Simulation summary

1. YSc2Zr2N5 [R3m]: linear response in r2SCAN electron-phonon coupling λ 0.43
2. CoBe2 [No. 189], spin-orbit: if heavy: linear response in r2SCAN electron-phonon coupling λ 0.33
3. HfTi3N4 [No. 221]: linear response in PBEsol electron-phonon coupling λ 0.75
4. Nb3Mo2B12 [R-3m], spin-orbit: if heavy: linear response in r2SCAN electron-phonon coupling λ 0.55
5. Sc6S5 [No. 12]: linear response in r2SCAN electron-phonon coupling λ 0.36
6. Nb5C4N [No. 12]: linear response in PBEsol electron-phonon coupling λ 0.94
7. niobium digermanide (NbGe2) [No. 62]: linear response in r2SCAN electron-phonon coupling λ 0.63; vs experiment: NbGe2 (P6222): electron–phonon coupling constant 0.51 (by McMillan's formula from the critical temperature, from the heat capacity, on a single crystal)
8. Ba2La2Sc2HfRu2As2O8 [No. 139]: linear response in r2SCAN electron-phonon coupling λ 0.64
9. Mg2AgB3 [No. 164], spin-orbit: if heavy: linear response in r2SCAN electron-phonon coupling λ 0.49
10. Y2ZrBeB5 [No. 187], spin-orbit: if heavy: linear response in r2SCAN electron-phonon coupling λ 0.52
11. Ti8CN7 [No. 225]: linear response in r2SCAN electron-phonon coupling λ 0.63
12. ZrNb5C5 [No. 12]: linear response in r2SCAN electron-phonon coupling λ 0.48